Calculations on Ta2O5 (Pmmn) (under biaxial strain of +0.75% in the (001) plane) with PBEsol (remark: without LO-TO splitting) yield a highest zone-center phonon of 963 cm-1. Calculations on SnRuAs2 (R3m) with PBEsol yield a formation energy of 0.17 eV/atom. With PET-OMat-S (machine-learned potential), we obtain for NiAs-type CrSb (under uniaxial strain of -1% in the [11-20] direction) a volume of 20.5 Å³/atom. Measurements on unstrained CrSb (P63/mmc) find a volume of 19.88 Å³/atom (diffraction). With PBE+D3, we obtain for zinc-blende ZnS (F-43m) a formation energy of -0.90 eV/atom. When it is measured, the formation enthalpy is -206 kJ/mol (zincblende, 298.15 K). With PBEsol, we obtain for ZrGeTiSiO8 (I-4m2) (at 10 GPa) an electron effective mass of 0.40 m_e. With PBE0@PBE, we obtain for alpha-Sr3P2O8 a calculated band gap of 8.30 eV. Calculations on IrNi3GeSi3 (Pm) with BLYP yield a density of states within about 0.2 eV of the Fermi level of 0.313 states/eV per atom. With PBE+D3(BJ), we obtain for ordered MoS0.5SeTe0.5 (P-3m1) a lattice constant a of 3.296 Å, a lattice constant c of 25.64 Å, a density of 7.011 g/cm³ and a mean distance to the nearest neighbour of 2.522 Å.